{"formula": "ordered Mg0.5Zn0.5O", "sg": "Cm", "xc": "DFT (r2SCAN)", "average volume per atom [Å^3/atom]": 11.8}
{"formula": "Mn2Mo2Cr3Ru intermetallic", "sg": "Pmmm", "case": "at 9 GPa", "xc": "WC", "remark": "doubtful", "calculated energy band gap [eV]": 0.00}
{"formula": "C4N5S3", "sg": "P-1", "experimental value": "a = 4.446, b = 8.407, c = 9.671 Å (single crystal, 293 K, single-crystal X-ray diffraction, on the paper's own axes)", "xc": "r2SCAN+D3(BJ)", "unit-cell edge length a [Å]": 4.155, "cell length b [Å]": 8.404, "cell length c [Å]": 9.910, "density ρ [g/cm^3]": 2.193, "nearest-neighbor distance averaged over all atoms [Å]": 1.427, "minimum distance from N to its nearest neighbors [Å]": 1.322}
{"formula": "CoNiAl2 intermetallic", "sg": "Pmma", "case": "+2% biaxial strain in the (010) plane", "xc": "vdW-DF-cx", "DOS near EF (about ±0.2 eV) [states/eV per atom]": 0.509}
{"formula": "ordered Mg0.2Zn0.8Se0.8Te0.2", "sg": "R3m", "xc": "DFT-PBEsol", "average volume per atom [Å^3/atom]": 24.2}
{"formula": "1T-palladium diselenide", "xc": "AM05", "DOS near EF (about ±0.2 eV) [states/eV per atom]": 0.413, "Fermi velocity averaged over the Fermi surface [10⁵ m/s]": 5.967}
{"formula": "Cs3AuGe4 (cesium gold germanide)", "sg": "Pmmn", "case": "-1% uniaxial strain along [010]", "experimental value": "Cs3AuGe4 (Pmmn): a = 7.179, b = 12.993, c = 6.122 Å (diffraction, on the paper's own axes)", "xc": "DFT (r2SCAN)", "unit-cell edge length a [Å]": 7.277, "cell length b [Å]": 13.03, "cell length c [Å]": 6.166, "density ρ [g/cm^3]": 5.036, "nearest-neighbor distance averaged over all atoms [Å]": 2.964, "minimum distance from Ge to its nearest neighbors [Å]": 2.545}
{"formula": "neptunium tribromide", "sg": "P6_3/m", "case": "+2.4% biaxial strain in the (0001) plane", "xc": "DFT-PBEsol", "remark": "doubtful: the gap is so narrow that the bands may be crossed or inverted", "calculated energy band gap [eV]": 0.08}
{"formula": "scheelite calcium tungstate", "xc": "DFT-PBEsol", "calculated lowest direct band-gap energy E_dir [eV]": 4.036}
{"formula": "CuAg3Zn2Si2S8", "sg": "P1", "case": "+1% uniaxial strain along [010]", "xc": "DFT-PBEsol", "CBM effective mass [m_0]": 0.20}
{"formula": "CoAg intermetallic", "sg": "P3m1", "case": "on the lattice of CoCu", "xc": "DFT-PBEsol", "nearest-neighbor distance averaged over all atoms [Å]": 2.361, "mean distance d_avg of the 12 nearest atoms from the Ag site [Å]": 2.542}
{"formula": "W2MoRh intermetallic", "sg": "R-3m", "xc": "DFT-PBEsol", "DOS near EF (about ±0.2 eV) [states/eV per atom]": 1.117, "Fermi velocity averaged over the Fermi surface [10⁵ m/s]": 3.860}